Computed values

According to WC, CaCu5-type LaCu5 (P6/mmm) has a density of states N(E) averaged over approximately EF ± 0.2 eV of 0.656 states/eV per atom.

At the GGA-PBEsol level, orthorhombic NbZrTi₂Si₄ (niobium zirconium titanium silicide) (Pmmm, no. 47) ([001] axis strained by +2.4%, remaining dimensions unchanged) shows a density of states N(E) averaged over approximately EF ± 0.2 eV of 0.541 states/eV per atom, an energy relative to the unstrained structure of 6.356 meV atom⁻¹ and a tension-positive uniaxial stress of 5.767 GPa.

At the WC level, In2Al2NAs3 (Pm) (+2.4% uniaxial strain along [100], other dimensions held) shows a density of states N(E) averaged over approximately EF ± 0.2 eV of 0.087 states/eV per atom, an energy relative to the unstrained structure of 3.639 meV atom⁻¹ and a tension-positive uniaxial stress of 2.225 GPa.

According to GGA-PBEsol, gamma′-Fe₃PdN has a density of states N(E) averaged over approximately EF ± 0.2 eV of 0.880 states/eV per atom, a degree of spin polarisation around EF of -58.79 % and a largest local magnetic moment (spin contribution) of 2.504 μB.

At the GGA-PBEsol level, tetragonal RbLaSn₂S₆ (rubidium lanthanum tin sulfide) (P4/mmm, no. 123) (cell parameters taken from RbLaTi₂S₆) shows a density of states N(E) averaged over approximately EF ± 0.2 eV of 0.150 states/eV per atom.

According to GGA-PBEsol, tetragonal WMo₅ intermetallic (P4/mmm, no. 123) (ε_[001] = -0.8%, uniaxial) has a density of states N(E) averaged over approximately EF ± 0.2 eV of 0.556 states/eV per atom, an energy relative to the unstrained structure of 1.302 meV atom⁻¹ and a tension-positive uniaxial stress of -3.307 GPa.

At the LDA level, cubic Cd₂Ge (cadmium germanide) (Fm-3m, no. 225) shows a density of states N(E) averaged over approximately EF ± 0.2 eV of 0.241 states/eV per atom, a ⟨vF⟩ of 9.728 10⁵ m/s, a Hill shear modulus of 10.51 GPa, a Young's modulus (Voigt–Reuss–Hill average) of 29.88 GPa, an elastic stiffness c11 of 74.75 GPa and an elastic stiffness c12 of 57.96 GPa.

According to rSCAN, L12 FeNi₃ has a density of states N(E) averaged over approximately EF ± 0.2 eV of 0.575 states/eV per atom, a ⟨vF⟩ of 3.942 10⁵ m/s, a degree of spin polarisation around EF of -56.18 % and a largest local magnetic moment (spin contribution) of 3.119 μB. In experiments on it, the ordered moment is 2.97 μB (for Fe, neutron diffraction).

According to GGA-PBEsol, Na6ZnSn2 (C2/m) (+2.4% biaxial strain in the (010) plane) has a density of states N(E) averaged over approximately EF ± 0.2 eV of 0.132 states/eV per atom, an energy relative to the unstrained structure of 3.381 meV atom⁻¹ and a mean in-plane stress σ∥ (positive = tensile) of 0.865 GPa.

At the optB88-vdW level, WC-type WN shows a density of states N(E) averaged over approximately EF ± 0.2 eV of 0.529 states/eV per atom, a ⟨vF⟩ of 6.858 10⁵ m/s and an energy difference ΔE with respect to the wurtzite phase of -0.92 meV atom⁻¹.

At the GGA-PBEsol level, orthorhombic SnCdSeTe (Pmm2, no. 25) shows a density of states N(E) averaged over approximately EF ± 0.2 eV of 0.144 states/eV per atom, a Hill shear modulus of 20.20 GPa, a Young's modulus (Voigt–Reuss–Hill average) of 51.26 GPa, a Poisson's ratio (Voigt–Reuss–Hill average) of 0.269, a vL (polycrystal) of 3.118 km s⁻¹ and a transverse sound velocity vt of the polycrystalline aggregate of 1.754 km s⁻¹.

According to GGA-PBEsol, rhombohedral Li₄CaCdSn₂ intermetallic (R-3m, no. 166) has a density of states N(E) averaged over approximately EF ± 0.2 eV of 0.245 states/eV per atom, a Hill shear modulus of 20.63 GPa, a Young's modulus (Voigt–Reuss–Hill average) of 52.20 GPa, an elastic stiffness c11 of 87.43 GPa, an elastic stiffness c12 of 14.14 GPa and an elastic stiffness c13 of 13.79 GPa.